PBE gives Sr2RuSnO6 [I4/m] (+0.8% uniaxial strain parallel to [001]) an average DOS within approximately ±0.2 eV of the Fermi level of 0.455 states/eV per atom, a degree of spin polarisation around E_F of -99.60 %, a max. atomic spin moment m_s of 1.411 Bohr magnetons, a ΔE vs. the undeformed cell of 0.686 meV atom⁻¹ and a σ_uniaxial (tensile > 0) of 1.587 GPa.
r2SCAN gives Cs3CuF5 [P4/mbm] a mean atomic volume of 22.4 Å³ per atom.
r2SCAN gives Bi2Te3 [R-3m] a computed direct gap E_g,dir of 0.473 eV. Experimentally, it has a smallest direct gap of 0.18 eV.
PBEsol gives ZrTi7Si8 [Pmmm] (+1% uniaxial strain along [100]) a longest Si–X distance (X = first-shell neighbor) of 2.861 Å and an average strain perpendicular to the loading direction of -0.269 %.
LDA gives a two-dimensional crystal of ordered Hf0.5Zr0.5Se2 a VBM depth below vacuum of 5.61 eV.
LDA predicts that MnP-type NiSi [Pnma] (+2.4% biaxial strain in the (001) plane) has a mean atomic volume of 11.7 Å³ per atom. Measurements on unstrained NiSi (Pnma) find a volume of 12.10 Å³/atom (diffraction).
r2SCAN gives CdSiO3 [R32] a direction-averaged hole mass m_h (harmonic mean) of 1.300 m₀.
r2SCAN gives Ni2Ge [P63/mmc] (at 20 GPa) an average DOS within approximately ±0.2 eV of the Fermi level of 0.527 states/eV per atom.
SCAN predicts that Be2Mn [P63/mmc] has an average DOS within approximately ±0.4 eV of the Fermi level of 0.613 states/eV per atom.
revTPSS predicts that a two-dimensional crystal of SnYSbTe4 has a computed direct gap E_g,dir of 0.636 eV.
PBE predicts that w-BN [P63mc] (-1.6% uniaxial strain parallel to [11-20]) has a wavenumber of the lowest-lying optical phonon at the Brillouin zone centre (negative if imaginary) of 472.2 cm⁻¹ and an average electronic part of the relative permittivity of 4.608. In experiments on unstrained BN (zincblende, F-43m), the electronic permittivity is 4.5.
PBE gives Pb3SnTe4 [P4/mmm] a cell parameter a of 4.614 Å, a cell length c of 13.09 Å, a density ρ of 7.453 g/cm³, a mean nearest-neighbor separation of 3.249 Å, a shortest Sn–X distance (X in the first shell) of 3.228 Å and a longest Sn–X distance (X = first-shell neighbor) of 3.263 Å.
PBEsol predicts that TiSiC2 [P63mc] ((0001)-plane biaxial strain: +3%) has a strain along the (0001) plane normal of -1.718 %.
PBEsol predicts that kyanite (Al2SiO5) has a direction-averaged hole mass m_h (harmonic mean) of 2.392 m₀.
PBEsol predicts that HfTiSi2 [P21/m] (+0.8% biaxial strain in the (001) plane) has a cell parameter a of 5.139 Å, a lattice parameter b of 3.714 Å, a cell length c of 6.629 Å, a density ρ of 7.417 g/cm³, a mean nearest-neighbor separation of 2.529 Å and a shortest Ti–X distance (X in the first shell) of 2.586 Å.
PET-OMat-S (machine-learned potential) gives TiN (keeping the ZrN lattice) a polycrystalline longitudinal elastic wave velocity v_l of 6.440 km s⁻¹, an aggregate shear-wave velocity V_S of 3.899 km s⁻¹ and a Θ_D (elastic) of 558.3 K. When unstrained TiN (B1, Fm-3m) is measured, the Debye temperature is 636 K (calorimetric, computed per mole of metal atoms, not per mole of all atoms, low-temperature specific heat).
PBE predicts that AuCuSn2 [P3m1] has a mean atomic volume of 21.5 Å³ per atom.
PBE gives V6Pd7Zn8Al8 [Fm-3m] a cell parameter a of 12.12 Å.
GFN1-xTB (tight binding) gives Si5GeN8 [Pm] (-1.6% biaxial strain in the (100) plane) a direction-averaged hole mass m_h (harmonic mean) of 1.832 m₀, a ΔE vs. the undeformed cell of 6.193 meV atom⁻¹ and an average in-plane stress (tensile positive) of -5.451 GPa.
SCAN gives RuNi3Si8 [Cmmm] an average DOS within approximately ±0.4 eV of the Fermi level of 0.227 states/eV per atom.
HSE06@PBE gives ordered CsSnCl1.5Br1.5 [P4mm] ((110)-plane biaxial strain: -0.8%) a computed direct gap E_g,dir of 0.948 eV. When unstrained CsSnCl1.5Br1.5 (alloy, Pm-3m) is measured, the band gap is 2.26 eV (diffuse reflectance).
rSCAN predicts that CaPd2As2 [I4/mmm] has a mean atomic volume of 18.9 Å³ per atom.
HSE06@PBE predicts that Cd7HgSe8 [Cm] has a computed direct gap E_g,dir of 1.224 eV.
r2SCAN gives a sheet of VSeTe an electron affinity (EA) of 4.98 eV.
revPBE gives Pt [Im-3m] a mean atomic volume of 16.0 Å³ per atom. In experiments on Pt (Fm-3m), the volume is 15.08 Å³/atom (diffraction).
LDA gives ordered In0.6Ga0.2Al0.2P [R3m] a m_e* of 0.11 m₀.
LDA predicts that MgSiN2 [R3m] has a mean atomic volume of 10.5 Å³ per atom.
r2SCAN gives defect chalcopyrite CdIn2Te4 [I-4] an incompressibility of 25 GPa.
PBE predicts that Au4PbGeP4 [Amm2] (+2.25% (010) biaxial strain, out-of-plane dimension fixed) has a computed electronic band gap of 0.00 eV.
PBEsol gives ScNbGa4 [F222] a density ρ of 6.817 g/cm³, a cell parameter a of 5.337 Å, a lattice parameter b of 8.121 Å, a cell length c of 9.369 Å and a mean Ga-site bond distance (CN = 14) of 2.998 Å.
PBE gives Nb2S5 [P2/m] an enthalpy of formation of -0.61 eV per atom.
SevenNet-l3i5 (machine-learned potential) predicts that ordered KCd0.5Hg0.5Cl3 [P4/mmm] (at 1.5 GPa) has a mean atomic volume of 28.4 Å³ per atom.